First-principles data

HSE06 predicts that MgZnS2 [I-42d] has a calculated minimum direct band gap of 3.88 eV, a mass per unit volume of 2.99 g/cm3 and a decomposition energy ΔE$_d$ (compound minus competing phases) of 19 meV atom⁻¹.
HSE06 gives KInSn2 [I-42d] a calculated minimum direct band gap of 0.81 eV.
r²SCAN predicts that orthorhombic Cu$_2$CoO$_3$ [Pmmn] has a calculated minimum direct band gap of 0.86 eV. Experiment gives Cu2CoO3 (Pmmn) a band gap of 1.34 eV (nanostructure, diffuse reflectance).
HSE06 predicts that triclinic BaGa$_2$SiSe$_6$ [P1] has a calculated minimum direct band gap of 3.21 eV. In the lab, BaGa2SiSe6 (trigonal, R3) shows a band gap of 2.88 eV.
HSE06 gives hexagonal Mn$_3$Se$_2$S [P$\bar{6}$2m] a calculated minimum direct band gap of 2.72 eV.
r²SCAN+U predicts that monoclinic Na$_2$Fe$_3$O$_6$ [C2/m] has a calculated minimum direct band gap of 0.70 eV.
HSE06 gives monoclinic LiF·H$_2$O [P2] a calculated minimum direct band gap of 8.41 eV.
HSE06 predicts that orthorhombic LiTiNS [Pmmn] has a calculated minimum direct band gap of 1.30 eV.
r²SCAN predicts that rhombohedral LuRhO$_3$ [R$\bar{3}$] (no spin) has a calculated minimum direct band gap of 1.96 eV. Experiment gives LuRhO3 (perovskite, Pnma) a band gap of 2.2 eV (approximate).
HSE06 predicts that Cs2ZnSnTe4 [I-42m] has a calculated minimum direct band gap of 2.10 eV.
HSE06 gives orthorhombic dithulium trisulfide [Pnma] (remark: 4f levels left out) a calculated minimum direct band gap of 1.40 eV.
r²SCAN+U gives orthorhombic MgFe$_2$F$_6$ [Cmmm] a calculated minimum direct band gap of 3.17 eV.
r²SCAN predicts that orthorhombic Ca$_2$BN$_2$F [Immm] has a calculated minimum direct band gap of 3.92 eV.
HSEsol predicts that orthorhombic Cd$_2$GeSe$_4$ [Pmn2$_1$] has a calculated minimum direct band gap of 2.19 eV, a mass per unit volume of 5.36 g/cm3 and a decomposition energy ΔE$_d$ (compound minus competing phases) of 8 meV atom⁻¹.
r²SCAN gives monoclinic MnHfN$_2$ [P2/c] a calculated minimum direct band gap of 1.23 eV.
r²SCAN gives triclinic Cr$_5$O$_8$ [P$\bar{1}$] a calculated minimum direct band gap of 0.06 eV.
r²SCAN+U gives trigonal Na$_3$MnGaO$_3$F$_2$ [P3m1] a calculated minimum direct band gap of 1.59 eV.
HSE06 gives triclinic BP$_3$N$_6$ [P1] a calculated minimum direct band gap of 5.45 eV.
HSE06+D3 gives NaSbTeSe [Cc] a calculated minimum direct band gap of 0.41 eV, a mass per unit volume of 5.26 g/cm3 and a decomposition energy ΔE$_d$ (compound minus competing phases) of 14 meV atom⁻¹.
HSE06 predicts that TaSiICl7 [Pm] has a calculated minimum direct band gap of 2.30 eV.
HSE06 predicts that thallium silver copper telluride (Tl₂AgCuTe₂) [No. 11] has a calculated minimum direct band gap of 1.25 eV.
r²SCAN gives tetragonal NaMgSb [P4/nmm] a calculated minimum direct band gap of 1.64 eV.
r²SCAN+U predicts that VOF [Pnma] has a calculated minimum direct band gap of 0.91 eV.
PBE predicts that cubic Mg$_2$CoH$_7$ [Fm$\bar{3}$m] has a calculated minimum direct band gap of 1.50 eV.